First-principles data

[evGW0@PBEsol] tetragonal K2CdTiO4 (I-4, #82), +3.38% shear strain between [001] and [110]: calculated band gap = 4.83 eV
[HSE06] monoclinic Cd3Zn8 (C2/m, #12), on the lattice of Au3Zn8: calculated band gap = 0.00 eV
[vdW-DF-C09] epsilon-MoO3, +4.5% shear strain between [100] and [010]: calculated band gap = 1.51 eV [experiment: unstrained MoO3 (Pnma): band gap = 2.9 eV (direct)]
[PBEsol] enargite-type Cu3PSe4, +3% uniaxial strain along [100]: calculated band gap = 0.00 eV [experiment: unstrained Cu3PSe4 (Pmn21): band gap = 1.4 eV (powder, 295 K, diffuse reflectance)]
[HSE06] orthorhombic YNiO3 (Pnma, #62): calculated band gap = 0.00 eV
[GW (G0W0 from PBEsol)] monoclinic ordered Sn0.5Ge0.5O2 (Cm, #8): calculated band gap = 2.98 eV
[HSE06] tetragonal Ca4Ti3O10 (I4/mmm, #139): calculated band gap = 3.37 eV
[HSE06+D3(BJ)] triclinic C10H6N2Se2 (P-1, #2): calculated band gap = 0.75 eV
[rMS-RPBEl] HfTiPt2S8 (P2/m): calculated band gap = 0.76 eV
[PBEsol] orthorhombic ordered Sc2In0.5Al0.25Ga0.25 (Imm2, #44), +4.5% biaxial strain in the (100) plane: calculated band gap = 0.00 eV
[r2SCAN] monoclinic ordered Mg0.2Cd0.8S0.6Te0.1Se0.3 (Pm, #6): calculated band gap = 1.20 eV
[HSE06+D3(BJ)] monoclinic AsSe (C2/c, #15), at 4.5 GPa: calculated band gap = 1.19 eV [experiment: AsSe (amorphous) at ambient pressure: optical gap = 1.55 eV (298 K, photon energy where absorption coefficient is about 8 cm-1, optical transmission)]